{"formula": "ZrTiSe4", "sg": "P2/m", "xc": "rev-vdW-DF2", "average volume per atom [Å3/atom]": 23.2, "observed": "volume = 23.13 Å³/atom (diffraction)"}
{"formula": "A15 V3Ge", "sg": "Pm-3n", "case": "+1.5% [110] uniaxial strain", "xc": "r²SCAN", "crystal density [g cm⁻³]": 7.019, "average nearest-neighbor distance [Å]": 2.430, "minimum distance from Ge to its nearest neighbors [Å]": 2.644, "first-shell Ge bond distance (max.) [Å]": 2.657, "⟨ε⊥⟩ [%]": -0.537}
{"formula": "In3GaSe4", "sg": "P3m1", "case": "-0.8% uniaxial strain along [11-20]", "xc": "r2SCAN+D3(BJ)", "effective mass of electrons [mₑ]": 0.13}
{"formula": "Ti6IrBi", "sg": "Pm-3", "case": "under an applied pressure of 3 GPa", "xc": "vdW-DF-C09", "electronic density of states near the Fermi level (within about 0.2 eV) [states/eV per atom]": 1.117}
{"formula": "Sr3Sc2O7", "sg": "I4/mmm", "case": "+0.75% biaxial strain in the (001) plane", "xc": "PBEsol", "average volume per atom [Å3/atom]": 14.4}
{"formula": "Al3RhCo4Ir4", "sg": "P2/m", "xc": "HSE06", "calculated band gap [eV]": 0.00}
{"formula": "Ga2BPAs2", "sg": "Imm2", "case": "+3% (001) biaxial strain, out-of-plane dimension fixed", "xc": "HSE06", "average nearest-neighbor distance [Å]": 2.222, "minimum distance from B to its nearest neighbors [Å]": 2.114, "first-shell B bond distance (max.) [Å]": 2.185}
{"formula": "Al2SeSCl2", "sg": "Pm", "case": "-1.2% uniaxial strain along [010]", "xc": "QSGW", "calculated band gap [eV]": 6.23}